DFT results

At the r2SCAN+U level, Na2Ni2FeO6 [C2/m] shows an electron mass (along b) of 8.3 m_e and an electron mass (at 6° from a) of 12 m_e.
Experimentally, Li2Pd (P6/mmm) has a volume of 14.09 Å³/atom (diffraction). According to r²SCAN, hexagonal Li2Pd [P6/mmm, No. 191] has a volume of 13.8 Å³/atom.
According to r²SCAN, monoclinic SrRhF5 [P2_1/c, No. 14] has a mean Bader charge (Sr) of 1.76 e, a mean Bader charge (Rh) of 1.68 e and a mean Bader charge (F) of -0.69 e.
At the r²SCAN level, HfZr4O [C2/c] shows a quadrupole coupling size (O) of 0.270 MHz and a highest NQR line (O) of 0.077 MHz.